First-principles data

DFT-HSE06 predicts that a (10-10)-oriented SrAgCu2Sb2 surface in P-3m1, No. 164 (7.6 Å thick film) has a calculated band gap of 0.00 eV. Measurements on Li2PtO3 (C2/m) find a band gap of 2.3 eV (UV-visible reflectance). DFT-HSE06 predicts that Li2PtO3 in C2/m has a calculated band gap of 3.74 eV. DFT-r2SCAN gives a (100)-oriented Au3Al2 surface in Pnma, No. 62 (6.0 Å thick film) a density of states within about 0.2 eV of the Fermi level of 0.359 states/eV per atom. DFT-HSE06 predicts that a (001)-oriented NbCo surface in Pnma, No. 62 (7.5 Å thick film) (remark: doubtful: it includes the strain energy of another functional's geometry) has a surface energy of 2.59 J/m2. DFT-HSE06 gives a (010)-oriented Na2TlAs surface in P21/m, No. 11 (4.5 Å thick film) a surface energy of 0.31 J/m2. vdW-DF-cx gives CsRbTe3 in Cmc21, No. 36 a formation energy of -0.87 eV/atom. DFT-r2SCAN predicts that a neutral Y vacancy defect (next to 4 Ga and 3 Pd) in Y2PdGa in P21/m, No. 11 (32 atoms/cell) has a mean outward shift of the defect site's first shell of neighbours of -0.545 Å and a largest shift of a host atom of 1.677 Å. DFT-PBEsol predicts that CoNi3Pt4 in P1, No. 1 has a density of 16.34 g/cm³, a mean distance to the nearest neighbour of 2.558 Å, a lattice constant a of 4.593 Å, a lattice constant b of 5.219 Å, a lattice constant c of 5.220 Å and a mean distance from Ni to its 12 nearest neighbours of 2.625 Å.